YCo2Si2 (space group I4/mmm, tetragonal), fixed CaCo2Si2 cell by DFT-r2SCAN (remark: without LO-TO splitting) => top zone-centre optical mode 392 cm^-1
B1 MgSe, +1.8% shear deformation between [110] and [001] by PET-OMAD-S (machine-learned potential) (remark: without LO-TO splitting) => top zone-centre optical mode 189 cm^-1
BaCu2P2 (space group I4/mmm, tetragonal) by MACE-MPA-0 (machine-learned potential) (remark: without LO-TO splitting) => top zone-centre optical mode 237 cm^-1
Ni5Al3 (space group Cmmm, orthorhombic) by EAM (force field) (remark: without LO-TO splitting) => top zone-centre optical mode 410 cm^-1
CO2 (space group R-3m), at 3 GPa by HSE06+D3 (remark: without LO-TO splitting) => top zone-centre optical mode 2410 cm^-1; vs experiment: CO2 (alpha-CO2 (cubic), Pa-3): highest zone-centre phonon = 2344 cm⁻¹ (film, 65 K, infrared transmission spectroscopy)
Ti2ZnSb3 (space group P-4m2, tetragonal) by DFT-PBEsol (remark: without LO-TO splitting) => top zone-centre optical mode 248 cm^-1
Co2Fe3 (space group C2/m, monoclinic), under biaxial strain of +2.4% in the (001) plane, other dimensions fixed by PET-OMat-S (machine-learned potential) (remark: without LO-TO splitting) => top zone-centre optical mode 253 cm^-1
cubic CaF2, [110] axis strained uniaxially by +2% by r2SCAN+D4 (remark: without LO-TO splitting) => top zone-centre optical mode 333 cm^-1; vs experiment: unstrained CaF2 (fluorite, Fm-3m): highest zone-centre phonon = 320 cm⁻¹ (Raman spectroscopy)
CsK2Au3Bi2 (space group R-3m, rhombohedral), fixed CsRb2Au3Bi2 cell by DFT-PBEsol (remark: without LO-TO splitting) => top zone-centre optical mode 157 cm^-1
Ni2PbO4 (space group Fd-3m, cubic) by DFT-HSE06 (remark: without LO-TO splitting) => top zone-centre optical mode 644 cm^-1
W3Rh (space group Fm-3m, cubic) by DFT (LDA) (remark: without LO-TO splitting) => top zone-centre optical mode 177 cm^-1
InAl6Sb3As4 (space group C2/m, monoclinic), under 8 GPa by DFT-PBEsol (remark: without LO-TO splitting) => top zone-centre optical mode 314 cm^-1
AgAlSSe (space group I212121) by DFT-PBEsol (remark: without LO-TO splitting) => top zone-centre optical mode 420 cm^-1
LiBaAs (space group P63/mmc) by PET-MAD-S 1.6 (machine-learned potential) (remark: without LO-TO splitting) => top zone-centre optical mode 343 cm^-1
Mg2LaTaO6 (space group R-3, rhombohedral) by SevenNet-l3i5+D3(BJ) (machine-learned potential) (remark: without LO-TO splitting) => top zone-centre optical mode 753 cm^-1
CaPtSiGe2 (space group I4mm, tetragonal), (110) in-plane biaxial strain of -1.2% by DFT-r2SCAN (remark: without LO-TO splitting) => top zone-centre optical mode 380 cm^-1